Calculated properties

Calculations on ordered CdS0.5Se0.5 in R3m with WC yield a computed electronic band gap of 0.56 eV.
Calculations on α-cristobalite SiO2 in P41212 with PBE0 yield a computed electronic band gap of 8.09 eV. When SiO2 (amorphous) is measured, the band gap is 8.9 eV (approximate).
With HSE06@PBE, we obtain for cubic CdS in F-43m a computed electronic band gap of 1.90 eV. When it is measured, the band gap is 2.4 eV (zincblende, 300 K, direct).
Calculations on potassium gold arsenide (K5AuAs2) in P6_3/mmc (+0.8% (10-10) biaxial strain) with HSE06@PBE yield a computed electronic band gap of 0.97 eV.
Calculations on Pb4SnS2Te3 in C2/m (+1% (001) biaxial strain) with r2SCAN meta-GGA yield a computed electronic band gap of 0.25 eV.
With r2SCAN meta-GGA, we obtain for KZn2BO3Cl2 in R32 (-0.8% biaxial strain in the (0001) plane) a computed electronic band gap of 4.32 eV. Experiment gives unstrained KZn2BO3Cl2 (R32) an optical gap of 6.39 eV (UV absorption).
With DFT (PBE), we obtain for the Zr-Cu-Sn compound ZrCuSn2 in P4/nmm a computed electronic band gap of 0.00 eV.
Calculations on gamma-InSe in R3m with PBE+D3(BJ) yield a computed electronic band gap of 0.29 eV. In experiments on it, the band gap is 1.29 eV (γ).
With r2SCAN meta-GGA, we obtain for copper aluminum molybdenum oxide (CuAlMo2O8) in P2 a computed electronic band gap of 0.63 eV.
With DFT-LDA, we obtain for ordered Sn0.5Si0.5O2 in P2_1/c (at 8 GPa) a computed electronic band gap of 2.18 eV.
Calculations on a sheet of PtSe2 (+1% uniaxial strain in its plane, at right angles to a shortest lattice vector) with LDA (VWN) yield a computed electronic band gap of 1.26 eV.
Calculations on BN in P-6m2 (+1.6% biaxial strain parallel to (0001), zero out-of-plane strain) with rev-vdW-DF2 yield a computed electronic band gap of 4.20 eV. Experimentally, unstrained BN (P-6m2) has an optical gap of 6.04 eV (deep-UV cryogenic micro-photoluminescence of the exciton).
With PW91, we obtain for Bi2MoN2O2 in P-6m2 (at 2.5 GPa) a computed electronic band gap of 0.00 eV.
With DFT (PBEsol), we obtain for Ba3HfZr2O9 in Cmmm (+3.6% shear strain between [100] and [001]) a computed electronic band gap of 3.12 eV.
Calculations on InGa5As6 in Pmm2 (+2.25% shear strain between [001] and [100]) with HSE06@PBE yield a computed electronic band gap of 0.86 eV.
Calculations on aluminum indium arsenide (AlIn5As6) in Cm (-1% axial strain in the [010] direction) with SCAN yield a computed electronic band gap of 0.29 eV.
Calculations on full-Heusler NbFe2Al (+1.5% (001) biaxial strain) with HSEsol (remark: doubtful: the step to a band edge, which was taken from another method's bands, may not hold here) yield a computed electronic band gap of 1.59 eV.
Calculations on In3P2As in P3m1 (+2% biaxial strain in the (0001) plane) with PBE0 yield a computed electronic band gap of 1.77 eV.
With r2SCAN meta-GGA, we obtain for Mo5B2Si in I4/mcm (+1.2% (001) biaxial strain) a computed electronic band gap of 0.00 eV. Measurements on unstrained Mo5B2Si (Mo5B2Si type (T2 phase), I4/mcm) find a band gap of 0 eV (a metal, no gap).
Calculations on ordered NiGe0.25Si0.75 in Pm (-3% (001) biaxial strain) with RPBE yield a computed electronic band gap of 0.00 eV.
Calculations on BiNb2SbS4 in P-3m1 with DFT (PBE) yield a computed electronic band gap of 0.00 eV.
With HSE06@PBE, we obtain for GeBiSb3Te7 in P3m1 (+2% (0001) biaxial strain) (remark: doubtful: the step to a band edge, which was taken from another method's bands, may not hold here) a computed electronic band gap of 0.26 eV.
Calculations on rock salt VN (same cell size and shape as VC) with DFT (PBEsol) yield a computed electronic band gap of 0.00 eV. In the lab, unstrained VN (NaCl type, Fm-3m) shows a band gap of 0 eV (a metal, no gap).
Calculations on titanium niobium nitride (Ti3Nb2N5) in Immm (+2% biaxial strain parallel to (001), zero out-of-plane strain) with DFT (PBE) yield a computed electronic band gap of 0.00 eV.
Calculations on MgZn3S4 in Pm-3m (at 7.5 GPa) with PBE+D3(BJ) yield a computed electronic band gap of 0.00 eV. In experiments on Zn0.75Mg0.25S (alloy, P63mc), the band gap is 3.95 eV (film, 300 K, optical transmission).
With GFN1-xTB (tight binding), we obtain for SnSi5C6 in Cm (+1.5% axial strain in the [001] direction) a computed electronic band gap of 2.51 eV.
With HSE06 hybrid DFT, we obtain for SMoO6 in P42_12 a computed electronic band gap of 1.13 eV.
Calculations on a sheet of Sn3S2Se4 with HSE06 hybrid DFT yield a computed electronic band gap of 1.57 eV.
Calculations on TiVO4 in I-4m2 with PW91 yield a computed electronic band gap of 0.00 eV.
Calculations on Li2MnF5 in C2/c (-1% uniaxial strain along [010]) with PBEsol+U (remark: not the ground state) yield a computed electronic band gap of 1.95 eV.
With DFT (PBE), we obtain for tungsten vanadium oxide (WVO4) in Pmma a computed electronic band gap of 0.00 eV.
With HSE06@PBE, we obtain for HfZrSiGeO8 in I-4m2 (+3% axial strain in the [110] direction) a computed electronic band gap of 6.59 eV.